First-principles data

Calculations on CaCd3O4 (Cmmm) with r2SCAN yield a calculated smallest direct gap of 0.737 eV.
With ωB97X, we obtain for AlB2N2P (P3m1) (at 2 GPa) a calculated smallest direct gap of 6.698 eV.
Calculations on Be3Cd2Te5 (I-4m2) with r2SCANh yield a calculated smallest direct gap of 2.704 eV.
In the lab, Bi2OS2 (P4/nmm) shows an optical gap of 0.99 eV (from a Tauc plot that assumes a direct transition, at an unstated temperature, by diffuse reflectance, on a powder). Calculations on Bi2OS2 (P4/nmm) with HSE06+D3 yield a calculated smallest direct gap of 1.277 eV.
Calculations on Cl4Cu4I2RbTl (Pm) with DSH yield a calculated smallest direct gap of 5.113 eV.
With HSE06+D3(BJ), we obtain for CS2 (Pbcn) (at 1.5 GPa) a calculated smallest direct gap of 3.491 eV.
Calculations on C2H6Se6 (P2_1/c) with PBEsol+D3(BJ) yield a calculated smallest direct gap of 0.678 eV.
Calculations on C4H6N4O4 (R-3) (at 6 GPa) with rVV10 yield a calculated smallest direct gap of 2.567 eV.
With GW (G0W0 from r2SCAN), we obtain for SnIBr2 (C2/m) (-3% biaxial strain in the (001) plane) a calculated smallest direct gap of 4.278 eV.
Calculations on AuK2Rb3Sb2 (R-3m) with r2SCAN yield a calculated smallest direct gap of 1.577 eV.
With DD-r2SCANH, we obtain for BeS3Se2Zn4 (I-4m2) a calculated smallest direct gap of 3.778 eV.
With B3LYP+SOC, we obtain for Sb2Se2Te (R-3m) (-2% [0001] uniaxial strain) a calculated smallest direct gap of 0.855 eV.